At the DFT (PBEsol) level, RbSr₂TaO₅ (Immm) shows an isotropic shear modulus μ (Hill approximation) of 53.74 GPa, a Hill-averaged Young's modulus of 137.8 GPa, a Poisson's ratio from the Hill-averaged bulk and shear moduli of 0.281, a polycrystalline longitudinal sound velocity of 5.406 km/s and a speed of sound (shear waves, polycrystal) of 2.981 km/s. At the DFT (PBEsol) level, ScInCO (P6₃mc) shows an effective mass of electrons of 0.30 m_0. According to r2SCAN meta-GGA, AuCu4In3 (Pmm2) has a density of 9.122 g cm⁻³, an average nearest-neighbor distance ⟨d_NN⟩ of 2.542 angstrom, a lattice parameter a of 4.168 angstrom, a length of lattice vector b of 4.859 angstrom, a c-axis lattice parameter of 7.153 angstrom and an average bond length from In to its 6 closest atoms of 2.694 angstrom. At the DFT (PBEsol) level, Cd2HfO4 (C2/m) shows a calculated band gap E_g of 1.72 eV. At the DFT (PBEsol) level, ordered Sn₀.₅Ge₁.₅C (P3m1) (pressure: 5 GPa) shows a minimum optical phonon frequency ω_min at the Γ point (imaginary modes negative) of 60.97 cm⁻¹. According to MACE-MPA-0 (machine-learned potential), MoFe3Si2 (P4/mmm) has a formation energy from the elements of -0.34 eV atom⁻¹. According to DFT (PBEsol), PbBi₂ZrO₆ (R3) has a minimum optical phonon frequency ω_min at the Γ point (imaginary modes negative) of 76.58 cm⁻¹, an average ε_∞ of 6.756, a polarization-averaged long-wavelength refractive index of 2.599 and a birefringence n_∥ − n_⊥ relative to the optic axis of -0.123. According to optB88-vdW, InSc₃Ag₂ (P4/mmm) has a calculated band gap E_g of 0.00 eV. At the r2SCAN meta-GGA level, magnesium germanium nitride (MgGeN₂) (P6₃/mmc) (remark: without LO-TO splitting) shows a maximum zone-center phonon frequency (no LO-TO splitting) of 1034 cm⁻¹. At the r2SCAN meta-GGA level, HgTl2PbBr4 (C2/m) shows a calculated min. direct gap of 2.591 eV. According to r2SCAN meta-GGA, Sr₂In₂O₅ (I4̄2m) has an effective mass of electrons of 0.32 m_0. According to PET-OMat-S (machine-learned potential), Zr₆GaSi (Pm3̄) (remark: without LO-TO splitting) has a maximum zone-center phonon frequency (no LO-TO splitting) of 235 cm⁻¹. According to r2SCAN meta-GGA, NbPtSi (P4/nmm) has a ρ(300 K) of 35.4 μΩ cm. According to EAM (force field), NiAuAl₂ (P3m1) (remark: doubtful: it relaxed to a cell whose proportions differ from the given one's by over 8%) has a minimum optical phonon frequency ω_min at the Γ point (imaginary modes negative) of 61.99 cm⁻¹. According to MS-PBEl, AgSn (Amm2) has a calculated band gap E_g of 0.00 eV. According to HSE06 hybrid DFT, CsNaH2 (R3m) has a volume of 22.2 Å^3/atom. At the AM05 level, Ni4HgSb (C2/m) shows an average DOS within approximately ±0.2 eV of the Fermi level of 0.730 states/eV per atom. According to DFT-LDA, Mg2RhAl2In (C2/m) (remark: doubtful: it includes the strain energy of another functional's geometry) has a ΔH_mix relative to Mg₂RhAl₃ (R3̄m) and Mg₂RhIn₃ (R3̄m) of 17.02 meV/atom. At the DFT (PBEsol) level, MgTiNi₄ (F4̄3m) (keeping the MgHfNi₄ lattice) shows an electron-phonon coupling parameter of 0.173 and an electronic MFP λ_e (T = 300 K) of 5.310 nm. At the r2SCAN meta-GGA level, Ag2NiGeS4 (I-4) shows a volume of 20.7 Å^3/atom. According to HSE12s, YAuZnAl₂ (I4mm) has a minimum optical phonon frequency ω_min at the Γ point (imaginary modes negative) of 87.19 cm⁻¹. According to DFT (PBEsol), Mg₃Y₂Hf (P4/mmm) has a K_0 of 51 GPa. According to DFT (PBEsol), TaHf₃C₄ (Pm3̄m) has a K_0 of 274 GPa. At the MS2 level, Hf₄GaSi (I422) (remark: doubtful: it includes the strain energy of another functional's geometry) shows a formation energy from the elements of -0.57 eV atom⁻¹. As measured, HfO2 (monoclinic, P21/c) at ambient pressure has a smallest direct gap of 5.61 eV (powder, 300 K, diffuse reflectance). According to RS-DDH, monoclinic HfO2 (P21/c) (at 6 GPa) has a calculated min. direct gap of 6.377 eV. According to r2SCAN+SOC, Cd2SiS4 (I-42m) has a calculated band gap E_g of 2.60 eV. According to HSE06 hybrid DFT, Sn₄AsI₂Br₃ (C2/m) has a frequency of the highest optical mode at Γ in the computed cell of 161.7 cm⁻¹ and a ΔH_mix relative to Sn₄AsI₅ (C2/m) and Sn₄AsBr₅ (C2/m) of 4.339 meV/atom. According to BEEF-vdW, Co₂NiAl₃ (C2/m) (remark: without LO-TO splitting) has a maximum zone-center phonon frequency (no LO-TO splitting) of 395 cm⁻¹. At the DFT (PBEsol) level, ordered Ta₀.₂₅Nb₀.₇₅Mo (Pmmm) (uniaxially strained by -0.8% along [010]) (remark: without LO-TO splitting) shows a maximum zone-center phonon frequency (no LO-TO splitting) of 258 cm⁻¹. At the r2SCAN meta-GGA level, CdZn3O4 (P-43m) shows a density of 6.041 g cm⁻³, an average nearest-neighbor distance ⟨d_NN⟩ of 2.006 angstrom, a lattice parameter a of 4.679 angstrom and a ⟨d⟩ from the Cd site to its 4 NNs of 2.167 angstrom. At the GAM level, B₇P₂N₃Sb₂ (R3m) shows an average DOS within approximately ±0.4 eV of the Fermi level of 0.123 states/eV per atom. According to OFR2, lead polonide (PbPo) (F4̄3m) has a calculated band gap E_g of 0.26 eV.